When rhombohedral In₂Ga₂AsSb₃ (No. 166) (-0.75% uniaxial strain along [0001]) is calculated with AM05, the theoretical bandgap energy is 0.00 eV.
When hexagonal LuZr₈ (No. 191) is calculated with PBEsol, the compression modulus is 95 GPa.
We ran r2SCAN+rVV10 on Zr3TiO8 (P-43m) and found that its theoretical minimum direct band gap is 3.902 eV.
In the lab, unstrained ZnS (P63mc) shows a hole mass of 0.49 m_e (in the basal plane, top). When wurtzite ZnS (P63mc) (+1.5% biaxial strain in the (11-20) plane) is calculated with PBEsol, the hole effective mass (harmonic mean over directions) is 0.435 m₀, the ΔE vs. the undeformed cell is 3.341 meV per atom and the mean biaxial stress (tension positive) is 2.099 GPa.
We ran HSE06+D3 on monoclinic TeAsBr (No. 11) and found that its mean atomic volume is 29.7 Å³ per atom.
We ran PBEsol on tetragonal YCu₄Al₂ (No. 139) (-1.2% biaxial strain in the (001) plane) and found that its mean atomic volume is 14.3 Å³ per atom.
When monoclinic ZnWO₄ (zinc tungstate) (No. 13) (-2% biaxial strain in the (010) plane) is calculated with HSE06, the theoretical bandgap energy is 4.38 eV.
When C12H10S2 (P21/c) is calculated with rVV10, the mean atomic volume is 11.0 Å³ per atom.